Compound  Space group  Case  measured  Method  Remark  Result
W<sub>2</sub>MoS<sub>3</sub>Se<sub>3</sub>  #8  two-dimensional (2D) nanosheet, 2 layers  -  HSE06@PBE  doubtful  ionization potential 5.55 eV
Pb2SeSO6  -  sheet  -  PBEsol  doubtful  ionization potential 5.87 eV
MgY<sub>2</sub>Se<sub>4</sub> spinel  -  -  -  B3LYP  -  computed widest gap near the Fermi level 2.662 eV; computed gap between filled and empty levels 2.662 eV
LuCoMnSi<sub>2</sub>  #119  -  -  PBE  -  bulk modulus 139 GPa
ordered In<sub>0.75</sub>Al<sub>0.25</sub>As (010)  #8  8.4 Å film  -  revTPSS  doubtful: it includes the strain energy of another functional's geometry  surface energy 0.49 J/m²
In<sub>2</sub>GaAs<sub>3</sub>  #156  neutral v<sub>As</sub> (next to 3 Ga and 1 In), 24-atom cell, from the pure elements  -  PBE  -  defect formation energy 2.43 eV
InGaN2  R-3m  Pb substituting for In, 1 in 7  In0.5Ga0.5N (alloy, wurtzite, P63mc): band gap 1.75 eV (film, 295 K, optical absorption)  PW91  -  computed widest gap near the Fermi level 0.308 eV; computed gap between filled and empty levels 0.000 eV
Zn<sub>2</sub>SnSiO<sub>6</sub>  #146  -  -  PBEsol  -  lattice constant a 5.078 Å; lattice constant c 13.68 Å; density 6.090 g/cm³; mean distance to the nearest neighbour 1.875 Å; mean distance from Zn to its 3 nearest neighbours 2.005 Å
double perovskite Sr<sub>2</sub>ZnWO<sub>6</sub> (010)  #14  11.2 Å film  -  PBEsol  -  mean distance to the nearest neighbour 1.993 Å; distance between the film's outermost nuclei 10.80 Å; shortest distance between two atoms 1.787 Å
W<sub>5</sub>Mo (010)  #65  6.8 Å film  -  LDA  doubtful: it includes the strain energy of another functional's geometry  surface energy 3.85 J/m²
CoAgAs<sub>2</sub> (11-20)  #164  7.6 Å film  -  PBE  -  mean distance to the nearest neighbour 2.404 Å; distance between the film's outermost nuclei 5.821 Å; shortest distance between two atoms 2.291 Å
Au2WS4  P-42m  sheet, 2 layers  -  HSE06@PBE  -  computed band gap 1.55 eV
Sr<sub>2</sub>Ca<sub>2</sub>AsPBr<sub>2</sub>  #139  -  -  PBE  -  energy of mixing from SrCaAsBr and SrCaPBr in the P4/mmm structure -0.271 meV/atom; shear modulus (Hill average) 23.77 GPa; Young's modulus (Hill average) 59.16 GPa; highest zone-centre vibration of the computed cell 233.9 cm⁻¹; Poisson's ratio (Hill average) 0.244; longitudinal speed of sound in a polycrystal 4.371 km/s
LaB<sub>6</sub>  #221  -  formation enthalpy -400 kJ/mol (cubic hexaboride)  r2SCAN+rVV10  doubtful: it includes the strain energy of another functional's geometry  energy of formation -0.63 eV per atom
TiNbRu<sub>2</sub> (110)  #225  8.7 Å film  -  r2SCAN  -  mean distance to the nearest neighbour 2.609 Å; distance between the film's outermost nuclei 6.772 Å; shortest distance between two atoms 2.504 Å
hcp Zn (10-10)  -  9.1 Å film  Zn (hcp, P63/mmc): mean surface energy 0.8 J/m²  PBE  -  surface energy 0.65 J/m²
tetragonal SrTiO3  I4/mcm  (100) surface, 5.4 Å film  -  LDA  -  surface energy 1.21 J/m²
Al4PAs3  R3m  Si substituting for Al (site 1 of 4), under +3% of biaxial strain in the (0001) plane ({111} on the underlying cubic axes), 1 in 16  -  PBEsol  doubtful: the moment doesn't fit the electron count, so bands are partly filled on this k-mesh  net spin moment of the cell 0.629 μB; largest spin moment on one atom 0.058 μB
Sb3As5O12  P1  -  -  PBE+D3  doubtful: it includes the strain energy of another functional's geometry  energy of mixing from As2O3 and Sb2O3 in the P21/c structure 4.490 meV/atom
GeS<sub>2</sub>  #72  -  GeS2 (amorphous): optical gap 3.15 eV  LDA  -  computed band gap 1.49 eV
hcp Y  P63/mmc  (11-20) surface, 7.2 Å film  -  PBE  doubtful: it includes the strain energy of another functional's geometry  surface energy 0.98 J/m²
Cu<sub>4</sub>TiS<sub>4</sub> (001)  #121  10.5 Å film  -  WC  -  computed smallest direct gap 1.372 eV
RuCoSi  #189  -  -  LAK  -  density of states within about 0.4 eV of the Fermi level 0.580 states/eV per atom; spin polarisation near the Fermi level -47.95 %; largest spin moment on one atom 1.874 μB
MgCu  P4mm  -  -  r2SCAN  -  density of states within about 0.4 eV of the Fermi level 0.297 states/eV per atom
CoCu<sub>2</sub>  #139  -  -  PBEsol  -  density of states within about 0.2 eV of the Fermi level 0.815 states/eV per atom; mean Fermi velocity 3.581 10⁵ m/s; spin polarisation near the Fermi level -61.30 %; largest spin moment on one atom 1.594 μB
K<sub>2</sub>NaCl<sub>3</sub> (110)  #139  9.3 Å film  -  LDA  doubtful: it includes the strain energy of another functional's geometry  surface energy 0.19 J/m²
LaSi2TaO8  I-4m2  (100) surface, 6.9 Å film  -  PBE  -  electron affinity 3.98 eV
BiSbTe<sub>3</sub>  #8  -  -  PBE+D3(BJ)  -  lattice constant a 20.23 Å; lattice constant b 4.328 Å; lattice constant c 14.16 Å; density 7.275 g/cm³; mean distance to the nearest neighbour 3.053 Å; β of the conventional cell 128.0 °
NbW3  Fm-3m  -  -  PBE  -  bulk modulus 270 GPa
Tl3AsS3  R3m  -  density 7.18 g/cm³ (ellisite, calculated from X-ray cell), a = 9.57, c = 6.991 Å (diffraction)  PBEsol  -  density 7.284 g/cm³; mean distance to the nearest neighbour 2.587 Å; lattice constant a 9.434 Å; lattice constant c 6.959 Å; mean distance from S to its nearest neighbour 2.274 Å
Hf<sub>2</sub>CO  #166  neutral O<sub>i</sub>, 28-atom cell, from the pure elements  -  PBE  doubtful: it includes the strain energy of another functional's geometry  defect formation energy -3.73 eV
BP  #44  under -1.2% of biaxial strain in the (110) plane  unstrained BP (F-43m): band gap 2.0 eV (300 K)  HSEsol  -  computed widest gap near the Fermi level 1.758 eV; computed gap between filled and empty levels 1.758 eV